First-principles data

Formula  Symmetry  System  Functional  Remark  Result  measured
Al2AsP  No. 156  -4.5% biaxial strain in the (11-20) plane  GGA-PBEsol  -  volume 20.5 Å³/atom  -
Ga3Os  No. 136  -  r²SCAN  -  calculated band gap 0.89 eV  -
AsSb  No. 160  -  GGA-PBEsol  -  volume 25.1 Å³/atom  AsSb (R-3m): volume = 25.35 Å³/atom (diffraction)
O5TiW  No. 107  on the lattice of SnWO5  LDA+U  doubtful  hole mass (harmonic mean over directions) 1.538 m_e  -
In3AlPAs3  P3m1  -  PET-MAD-S 1.6 (machine-learned potential)  -  lowest optical phonon at the zone centre (negative if imaginary) 41.32 cm⁻¹  -
zinc-blende MgSe  F-43m  -  PET-OMat-S (machine-learned potential)  -  bulk modulus 45 GPa  MgSe (Fm-3m): bulk modulus = 62.8 GPa (powder, energy-dispersive X-ray diffraction under pressure)
GaS  No. 166  -1.2% biaxial strain in the (0001) plane  SevenNet-0+D3(BJ) (machine-learned potential)  -  energy relative to the unstrained cell 2.573 meV/atom; mean in-plane stress, positive in tension -1.639 GPa  -
CTiW  No. 160  -  LDA  -  density of states within about 0.2 eV of the Fermi level 0.715 states/eV per atom; mean Fermi velocity 2.622 10⁵ m/s  -
antiferrodistortive O3SrTi  -  +0.75% biaxial strain in the (001) plane  GGA-PBEsol  -  volume 11.9 Å³/atom  unstrained O3SrTi (I4/mcm): volume = 11.84 Å³/atom (diffraction)
AlNiRu2  No. 225  at 6 GPa  r²SCAN  -  density of states within about 0.2 eV of the Fermi level 1.053 states/eV per atom; mean Fermi velocity 2.931 10⁵ m/s  -
Cd4Hg4S7Se  Pm  -0.5% biaxial strain in the (001) plane  GGA-PBEsol  -  calculated band gap 0.00 eV  -
C2In2Mn3Re3  No. 99  +1% biaxial strain in the (110) plane  r²SCAN  not the ground state  net moment 1.03 μB/atom  -
AsBrCd2  No. 187  on the lattice of Cd2AsI  rev-vdW-DF2  -  density of states within about 0.2 eV of the Fermi level 0.280 states/eV per atom; mean Fermi velocity 4.072 10⁵ m/s  -
AgCLiS3  No. 9  -  GGA-PBEsol  -  calculated smallest direct gap 1.514 eV  -
O6Pb2SnTi  No. 25  at 2 GPa  GGA-PBEsol  -  longest distance from Sn to its first shell of neighbours 2.114 Å; change in volume -1.603 %  -
Al2Pt  No. 225  on the lattice of PtIn2  GGA-PBEsol  -  bulk modulus 39 GPa  -
rock-salt ScN  Fm-3m  -2.25% biaxial strain in the (001) plane, other dimensions held  SCAN  -  energy relative to the unstrained cell 25.67 meV/atom; mean in-plane stress, positive in tension -15.81 GPa  -
ZrNb7  P2/m  -0.75% biaxial strain in the (100) plane  GGA-PBEsol  -  lattice constant a 2.922 Å; lattice constant b 9.168 Å; lattice constant c 5.411 Å; density 8.623 g/cm³; mean distance to the nearest neighbour 2.781 Å; shortest distance from Nb to its first shell of neighbours 2.752 Å  -
YNbSe4  P-4m2  -  GGA-PBEsol  doubtful  density of states within about 0.2 eV of the Fermi level 0.247 states/eV per atom  -
GaInN4Sc2  No. 111  on the lattice of InGaAl2N4  GGA-PBE  -  elastic constant C33 283.3 GPa; elastic constant C44 37.44 GPa  -
alpha-CdIn2Se4  -  -2.4% uniaxial strain along [100]  GGA-PBEsol  doubtful  mean electronic relative permittivity 8.164; long-wavelength refractive index (mean over directions) 2.857  -
GeNi2Si  No. 26  -  PET-OMat-S (machine-learned potential)  -  volume 12.9 Å³/atom  -
AgBiS2  R-3m  +1.2% uniaxial strain along [11-20]  GGA-PBE  -  calculated smallest direct gap 1.166 eV  -
InGaAlP3  Cm  -  GGA-PBE  -  volume 22.6 Å³/atom  -
MoS2  -  sheet  r2SCAN+rVV10+SOC  -  lowest optical phonon at the zone centre (negative if imaginary) 285.3 cm⁻¹  -
Hf3O8W  No. 47  -  GGA-PBEsol  -  volume 10.4 Å³/atom  -
Cd2Mg2SeTe3  No. 47  -  r²SCAN  -  volume 26.1 Å³/atom  -
AlGa3In2N6  No. 8  +1.5% uniaxial strain along [100]  LDA  -  hole mass (harmonic mean over directions) 0.377 m_e; energy relative to the unstrained cell 2.032 meV/atom; uniaxial stress, positive in tension 3.542 GPa  -
WIr2Al  Fm-3m  -  MACE-MPA-0 (machine-learned potential)  -  lowest optical phonon at the zone centre (negative if imaginary) -40.70 cm⁻¹  -
ferroelectric CsH2O4P  -  -2.4% biaxial strain in the (001) plane, other dimensions held  PBE+D3(BJ)  -  energy relative to the unstrained cell 4.024 meV/atom; mean in-plane stress, positive in tension -1.922 GPa  -
TaSe2  -  sheet, +1.2% biaxial strain in its plane  PBE+SOC  -  work function 5.41 eV  -
GaNa8NbO8  No. 12  -  LDA  -  volume 14.4 Å³/atom  -